Calculated properties

## scheelite-type BaWO4
r2SCAN, under hydrostatic pressure results
bulk modulus: 63 GPa
measured: bulk modulus = 52 GPa (scheelite, 300 K, powder x-ray diffraction under pressure)

## TaV2 Laves phase (Fd-3m)
MS2 results
bulk modulus: 213 GPa
measured: bulk modulus = 194 GPa (resonant ultrasound spectroscopy)

## K2SO4 (Pnma)
HSE06+D3 results
bulk modulus: 37 GPa

## Fe2P (P-62m)
BEEF-vdW results
bulk modulus: 214 GPa
measured: bulk modulus = 165 GPa (powder)

## spinel ZnGa2O4 (Fd-3m)
LDA results
bulk modulus: 205 GPa
measured: bulk modulus = 233 GPa (spinel)

## bixbyite In2O3
r2SCANh results
bulk modulus: 177 GPa
measured: bulk modulus = 194.24 GPa (cubic)

## rock-salt PbSe (Fm-3m)
PET-OMAD, Reuss's bound at 300 K, on a structure that the potential relaxed and DFT didn't results
bulk modulus: 44 GPa
measured: bulk modulus = 54.1 GPa (298 K)

## scheelite-type CaWO4
revTPSS results
bulk modulus: 78 GPa
measured: bulk modulus = 78 GPa

## diopside (CaMgSi2O6)
vdW-DF2 results
bulk modulus: 103 GPa
measured: bulk modulus = 114 GPa (diopside, 300 K)

## B6O (R-3m)
RPBE results
bulk modulus: 219 GPa
measured: bulk modulus = 180 GPa

## diamond-cubic Ge (Fd-3m)
PBE+D3 results
bulk modulus: 63 GPa
measured: bulk modulus = 77 GPa (experimental reference value)

## alpha-BiB3O6 (C2)
r2SCAN+rVV10, Reuss's bound, as under hydrostatic pressure results
bulk modulus: 30 GPa
measured: bulk modulus = 38 GPa (high-pressure powder XRD)

## berndtite (SnS2) (P-3m1)
PBE+D3, Reuss's bound, as under hydrostatic pressure results
bulk modulus: 26 GPa
measured: bulk modulus = 27.9 GPa

## KI (Fm-3m)
B3LYP results
bulk modulus: 10 GPa
measured: bulk modulus = 12 GPa (B1 (NaCl-type))

## quartz-type GaAsO4
rVV10, Reuss's bound, as under hydrostatic pressure results
bulk modulus: 36 GPa

## chalcopyrite CuAlS2
r2SCAN+D4 results
bulk modulus: 91 GPa
measured: bulk modulus = 94 GPa (chalcopyrite)

## α-PbAlO(BO3)
r2SCAN+D3, Reuss's bound, as under hydrostatic pressure results
bulk modulus: 82 GPa

## scheelite LiLuF4
PET-MAD, Reuss's bound at 300 K, on a structure that the potential relaxed and DFT didn't results
bulk modulus: 80 GPa
measured: bulk modulus = 85 GPa (tetragonal I4_1/a, Birch-Murnaghan fit to experimental P-V data)

## cubic CdS (F-43m)
LDA results
bulk modulus: 68 GPa
measured: CdS (hexagonal, P63mc): bulk modulus = 59 GPa (293 K, polycrystal average from single-crystal data)

## zinc-blende AlAs (F-43m)
vdW-DF2 results
bulk modulus: 57 GPa
measured: bulk modulus = 74 GPa (X-ray diffraction in a diamond anvil cell)

## Bi2Ge3O9 (P6_3/m)
HSEsol results
bulk modulus: 48 GPa

## rock-salt CeS
revTPSS results
bulk modulus: 93 GPa
measured: bulk modulus = 82 GPa (static compression)

## W (Im-3m)
r²SCAN results
bulk modulus: 325 GPa
measured: bulk modulus = 323.2 GPa (300 K)

## rock-salt LiH
revPBE results
bulk modulus: 34 GPa
measured: bulk modulus = 33.1 GPa (0 K, adiabatic, 7Li isotope)

## CoBr2 (P-3m1)
BEEF-vdW results
bulk modulus: 17 GPa
measured: bulk modulus = 24.9 GPa

## rock-salt KBr (Fm-3m)
HSEsol results
bulk modulus: 16 GPa
measured: bulk modulus = 14.8 GPa

## Tl3AsSe3 (R3m)
optB86b-vdW results
bulk modulus: 23 GPa

## FeOCl (Pmmn)
rVV10, Reuss's bound, as under hydrostatic pressure results
bulk modulus: 34 GPa
measured: bulk modulus = 45 GPa (FeOCl type, 6 K, XRD equation of state)

## rock-salt RbBr (Fm-3m)
LAK results
bulk modulus: 17 GPa
measured: bulk modulus = 13 GPa (rocksalt, 293 K)

## chalcopyrite ZnGeP2
LDA, under hydrostatic pressure results
bulk modulus: 89 GPa
measured: bulk modulus = 79 GPa (energy-dispersive x-ray diffraction in a diamond anvil cell)

## strontianite (SrCO3) (Pnma)
LDA, Reuss's bound, as under hydrostatic pressure results
bulk modulus: 69 GPa
measured: bulk modulus = 58 GPa (strontianite, isothermal, pressure derivative assumed 4, DAC compression)

## orthorhombic CuFe2S3
AM05 results
remark: it relaxed far from the starting structure
bulk modulus: 62 GPa
measured: bulk modulus = 55 GPa (orthorhombic cubanite, single crystal, 300 K, single-crystal XRD compression)